rhombohedral NiLi3F5 [R3m, rhombohedral]
functional: r2SCAN+U
E_f: -2.82 eV/atom

tetragonal ReMo3Si8 [P4/mmm, tetragonal]
functional: r²SCAN
E_f: -0.42 eV/atom

tetragonal AuFeNa2As2 [P-4m2, tetragonal]
functional: r²SCAN
E_f: -0.36 eV/atom

cubic NbCrBa2O6 [Fm-3m, cubic]
functional: r²SCAN
E_f: -3.06 eV/atom

tetragonal Be2PtCo [I4/mmm, tetragonal]
functional: r²SCAN
E_f: -0.53 eV/atom

trigonal VO2H2 [P-3m1, trigonal]
functional: r2SCAN+U+rVV10
E_f: -1.53 eV/atom

orthorhombic RhLa [Cmcm, orthorhombic]
functional: r²SCAN
E_f: -0.77 eV/atom
expt.: formation enthalpy = -113 kJ/mol (298 K, high temperature calorimetry)

AgBiOBr2 [P4/nmm]
functional: r2SCAN+rVV10
E_f: -0.94 eV/atom

tetragonal CrMnF4 [I4/mcm, tetragonal]
functional: r2SCAN+rVV10
E_f: -2.81 eV/atom

triclinic AgSbS2 [P-1, triclinic]
functional: r2SCAN+rVV10
E_f: -0.26 eV/atom
expt.: AgSbS2 (phase not stated): formation enthalpy = -103 kJ/mol, or -0.267 eV/atom (298 K, EMF)

cubic RhBaCsH6 [F-43m, cubic]
functional: r²SCAN
E_f: -0.52 eV/atom

YFe4Co4Ni4 [I4/mmm]
functional: r²SCAN
E_f: -0.09 eV/atom

tetragonal FeKO2 [I-42d, tetragonal]
functional: r²SCAN
E_f: -1.80 eV/atom
expt.: FeKO2 (Pbca): formation enthalpy = -691 kJ/mol (298 K, thermochemical tables)

orthorhombic SnCaSr [Pnma, orthorhombic]
functional: PBE
E_f: -0.68 eV/atom

monoclinic Ga2Eu3As4 [C2/c, monoclinic]
functional: PBE
E_f: -0.89 eV/atom

La2O2(SeO3) [Cmc21]
functional: r²SCAN
E_f: -2.77 eV/atom

orthorhombic HfIBr2 [Amm2, orthorhombic]
functional: HSEsol
E_f: -1.33 eV/atom

CsCoO2 [P212121]
functional: r2SCAN+U
E_f: -1.38 eV/atom

trigonal K7Si3C32F21 [P3, trigonal]
functional: r2SCAN+rVV10
E_f: -1.54 eV/atom

hexagonal Cu2Co3Lu [P6/mmm, hexagonal]
functional: r²SCAN
E_f: -0.09 eV/atom

RuBeSi [Cmcm]
functional: r²SCAN
E_f: -0.56 eV/atom

stillwellite-type PbBPO5
functional: HSE06
E_f: -2.19 eV/atom

rhombohedral UYO4 [R-3m, rhombohedral]
functional: PBE
E_f: -3.45 eV/atom

orthorhombic IrV2B2 [Cmmm, orthorhombic]
functional: r²SCAN
E_f: -0.75 eV/atom